Formula & Symmetry & Case & Method & Volume [Å³ per atom] & measured \\
\hline
Co4Sb5As3 & #1 & - & r2SCAN meta-GGA & 18.3 & - \\
CsCl-type TmAu & - & - & DFT (PBE) & 22.4 & volume 21.80 Å³/atom (diffraction) \\
Tl3ZnBr5 & I4/mcm & - & r2SCAN+rVV10 & 30.7 & - \\
Ti2ON & R-3m & - & DFT (PBE) & 9.8 & - \\
Ba2HgO3 & #62 & - & r2SCAN meta-GGA & 19.4 & - \\
LiTiCl4 & #119 & - & r2SCAN+rVV10 & 21.5 & - \\
glauberite sodium calcium sulfate & - & - & r2SCAN0 & 12.4 & volume 12.78 Å³/atom (diffraction) \\
KAg3ZrTe4 & #215 & - & r2SCAN+rVV10 & 34.9 & - \\
SrHgSbF & #129 & - & r2SCAN meta-GGA & 23.9 & - \\
h-tungstic oxide & #191 & - & r2SCAN meta-GGA & 14.9 & volume 14.99 Å³/atom (diffraction) \\
Rh2Be15Ga2 & #187 & - & DFT (PBE) & 9.3 & - \\
Cs2NaAlP2 & #72 & - & r2SCAN meta-GGA & 29.3 & - \\
BaCdAsF & P4/nmm & - & r2SCAN meta-GGA & 23.5 & - \\
half-Heusler TiFeSb & - & NSP calculation & r2SCAN+rVV10 & 16.9 & - \\
Rb2NiS2 & #71 & - & r2SCAN meta-GGA & 24.9 & - \\
ZrIBr & #11 & - & r2SCAN+rVV10 & 28.8 & - \\
GdLuO3 & #62 & - & r2SCAN meta-GGA & 12.7 & - \\
orthorhombic lithium superoxide & - & - & r2SCAN+rVV10 & 8.8 & volume 9.61 Å³/atom (diffraction) \\
U2ReIr & #25 & - & r2SCAN meta-GGA & 18.3 & - \\
Ca6Cu2Sn2Se9 & #166 & - & r2SCAN meta-GGA & 24.8 & - \\
Rb2AgCoCl6 & #123 & - & r2SCAN+U+rVV10 & 24.7 & - \\
ZrTiH4 & P4/mmm & - & r2SCAN meta-GGA & 8.2 & - \\
V3B2O8 & #160 & - & DFT (PBE) & 8.4 & - \\
PdAu2Cl4 & #2 & - & r2SCAN+rVV10 & 23.2 & - \\
LuGeF5 & #4 & - & DFT (PBE) & 15.9 & - \\
chromium(III) oxide chloride & #59 & - & r2SCAN+U+rVV10 & 15.8 & - \\
Zn2GaSe2 & Pmm2 & - & r2SCAN+rVV10 & 21.8 & - \\
Fe2ScVO6 & R3 & - & r2SCAN+U & 10.5 & - \\
Tl3VO4 & Imm2 & - & DFT (PBEsol) & 19.1 & - \\
GdPtAl & #62 & - & r2SCAN meta-GGA & 19.9 & - \\
TaO2I & Cmcm & - & HSE06 hybrid DFT & 20.5 & - \\
potassium cyanide & #12 & - & r2SCAN meta-GGA & 19.3 & - \\